Simulation summary

formula	space group	case	method	remark	result	expt.
Ga2AlP3	P3m1, No. 156	+1.2% equibiaxial strain in (0001)	PBEsol	without LO-TO splitting	highest zone-center phonon 457 cm-1	-
Ca2FeNbO6	P4/mmm, No. 123	-	HSE03	-	largest spin moment on one atom 4.246 μB	-
SnGe3Si12	Cm, No. 8	+0.8% equibiaxial strain in (100)	PBEsol	-	energy relative to the unstrained cell 1.379 meV/atom; mean in-plane stress, positive in tension 1.310 GPa	-
TiSiC2	P3m1, No. 156	-	r²SCAN	doubtful	electron effective mass 0.95 m_e	-
NbMoO5	Amm2	-	vdW-DF-C09	-	volume 13.5 Å³/atom	-
Nb5Mn5Si6	P31m, No. 157	4 GPa	r²SCAN	-	magnetic moment 0.86 μB/atom	-
pyrochlore lutetium titanate	-	-	HSE03	-	calculated smallest direct gap 3.990 eV	-
HfZr2N3	C2/m, No. 12	+2.25% shear deformation between [100] and [010]	PET-OMat-S (machine-learned potential)	-	energy relative to the unstrained cell 2.467 meV/atom; shear stress 2.948 GPa	-
Hf2TaC3	I4/mmm, No. 139	-	PBE	-	elastic constant C33 591.0 GPa; elastic constant C44 190.6 GPa; Drude plasma energy (mean over directions) 5.519 eV; Drude plasma energy (in the basal plane) 5.417 eV; Drude plasma energy (along c) 5.719 eV; resistivity times mean free path, ρλ (mean over directions) 13.20 10⁻¹⁶ Ω m²	-
Ba2SrTi3O9	Pmm2	+2% uniaxial strain along [010], other dimensions held	PBE	-	lowest optical phonon at the zone centre (negative if imaginary) -208.0 cm⁻¹	-
Co2OS	P-6m2, No. 187	10 GPa	WC	doubtful	density of states within about 0.2 eV of the Fermi level 0.543 states/eV per atom	-
LiZn2O3	C2/c, No. 15	-	r²SCAN	doubtful	density of states within about 0.4 eV of the Fermi level 0.574 states/eV per atom	-
Ga3PBiSb	P3m1, No. 156	-	PBEsol	-	density of states within about 0.2 eV of the Fermi level 0.098 states/eV per atom	-
Y2O3	R-3c	on the lattice of In2O3	PBEsol	-	calculated band gap 4.63 eV	unstrained Y2O3 (Ia-3): band gap 5.6 eV (approximate value)
PdCoOS	R3m, No. 160	+2.4% strain applied along the [0001] axis	PET-OMat-S (machine-learned potential)	-	energy relative to the unstrained cell 8.407 meV/atom; uniaxial stress, positive in tension 8.382 GPa	-
TaTiAl6	C2/m, No. 12	-	PET-MAD-S 1.6 (machine-learned potential)	-	formation energy -0.41 eV/atom	-
thortveitite-type copper(II) pyrophosphate	-	-	vdW-DF	-	volume 11.8 Å³/atom	volume 10.91 Å³/atom (diffraction)
Ge2SiN4	Pm, No. 6	-	PBEsol	-	shortest distance from N to its first shell of neighbours 1.737 Å; longest distance from N to its first shell of neighbours 1.874 Å	-
Ta10Ge3Si3	Fmm2, No. 42	-1% strain applied along the [100] axis	PET-OMat-S (machine-learned potential)	-	volume 16.4 Å³/atom	-
CdHgZnTe3	Cm	-	HSE06@PBE	-	calculated smallest direct gap 0.997 eV	-
LuNi2B	P6222, No. 180	-	PBE	-	volume 13.0 Å³/atom	-
CdHgSSe	R3m, No. 160	+2.4% strain along [0001], no Poisson relaxation	PET-OMAD-S (machine-learned potential)	without LO-TO splitting	highest zone-center phonon 243 cm-1	-
GeSi3O8	Pmmm, No. 47	+0.8% equibiaxial strain in (001)	vdW-DF-cx	-	volume 8.5 Å³/atom	-
PdPt2Te3	Cmc21, No. 36	-2% equibiaxial strain in (001)	PET-OMat-S (machine-learned potential)	-	volume 21.9 Å³/atom	-
GaAlN2	Pm, No. 6	+1.2% equibiaxial strain in (010)	HSE06@PBE	-	calculated smallest direct gap 4.064 eV	-
MnOsPtGa	F-43m, No. 216	-	PBE	not the ground state	volume 14.3 Å³/atom	-
Pb2GeSi5	Cm, No. 8	-	PET-MAD-S 1.6 (machine-learned potential)	-	volume 24.9 Å³/atom	-
ZrAgZnC2	I-4m2, No. 119	3 GPa	PBE	-	density of states within about 0.2 eV of the Fermi level 0.431 states/eV per atom	-
CdAs2O6	P-31m	+0.75% biaxial strain in the (0001) plane	PBEsol	-	volume 11.3 Å³/atom	unstrained CdAs2O6 (P-31m): volume 10.91 Å³/atom (293 K, diffraction)
Mo4S5Te3	Pm, No. 6	+2% strain applied along the [010] axis	PBE+D3(BJ)	-	energy relative to the unstrained cell 3.931 meV/atom; uniaxial stress, positive in tension 3.263 GPa	-
In2GaN3	Cmc21	-	LDA	doubtful: it includes the strain energy of another functional's geometry	formation energy -0.52 eV/atom	-
ε-gallium selenide	-	-	MACE-MPA-0+D3(BJ) (machine-learned potential)	-	volume 24.6 Å³/atom	volume 24.14 Å³/atom (diffraction)